DFT results

* Al<sub>3</sub>CuAg [No. 107]: DFT-PBEsol atomic volume 15.0 Å^3/atom
* Pb<sub>3</sub>Se<sub>2</sub>Te [No. 10]: DFT-r2SCAN atomic volume 31.3 Å^3/atom
* AlGa<sub>5</sub>Sb<sub>4</sub>As<sub>2</sub> [No. 1]: DFT-r2SCAN atomic volume 26.8 Å^3/atom
* W<sub>4</sub>Ti<sub>3</sub> [No. 166]: DFT-PBEsol atomic volume 15.7 Å^3/atom
* PtCuZn3 [C2/c]: DFT-r2SCAN atomic volume 13.5 Å^3/atom
* Pt3NiAl4 [P4/mmm]: MACE-MPA-0 (machine-learned potential) (remark: doubtful: it relaxed to a cell whose proportions differ from the given one's by over 8%) atomic volume 14.0 Å^3/atom
* Pb<sub>6</sub>STe<sub>2</sub>Se<sub>3</sub> [No. 12]: DFT-PBEsol atomic volume 29.3 Å^3/atom
* WMoV<sub>9</sub> [No. 8]: PET-OMat-S (machine-learned potential) atomic volume 13.9 Å^3/atom
* Ni<sub>2</sub>ZrSi<sub>2</sub> [No. 129]: DFT-PBEsol atomic volume 13.4 Å^3/atom [experimental value: Ni2ZrSi2 (I4/mmm): volume 13.61 Å³/atom (diffraction)]
* Sc<sub>6</sub>CN<sub>2</sub> [No. 12]: DFT-PBEsol atomic volume 16.0 Å^3/atom
* PdCu5 [Cmmm]: SevenNet-l3i5 (machine-learned potential) atomic volume 12.5 Å^3/atom
* K<sub>2</sub>RbH<sub>2</sub>F [No. 139]: DFT-PBEsol atomic volume 21.9 Å^3/atom
* Rb2NiBi2 [Cmcm]: DFT-PBEsol atomic volume 34.7 Å^3/atom
* VOF [P41212]: DFT-HSE06 atomic volume 10.9 Å^3/atom
* Ti6Al2PN [C2/m]: r2SCAN+D3(BJ) atomic volume 15.0 Å^3/atom
* CaY2O2 [I4/mmm]: r2SCAN+D3(BJ) atomic volume 26.0 Å^3/atom
* InPt<sub>4</sub>Sc<sub>3</sub> [No. 166]: DFT-r2SCAN atomic volume 17.7 Å^3/atom
* Ru<sub>3</sub>OsTa<sub>4</sub> [No. 5]: DFT-PBEsol atomic volume 15.7 Å^3/atom
* Zr3S2Se3Te [Cm]: rVV10 atomic volume 26.3 Å^3/atom
* Rh<sub>5</sub>V<sub>3</sub> [No. 38]: DFT-r2SCAN atomic volume 13.5 Å^3/atom
* Ti<sub>5</sub>Zr [No. 189]: PET-OMAD-S (machine-learned potential) atomic volume 17.7 Å^3/atom
* B2AsP [P-4m2]: DFT (LDA) atomic volume 12.3 Å^3/atom
* NbTaHf<sub>2</sub>O<sub>8</sub> [No. 35]: DFT-r2SCAN atomic volume 12.2 Å^3/atom
* TiCo4Ge6 [I-42m]: MACE-MPA-0 (machine-learned potential) atomic volume 14.5 Å^3/atom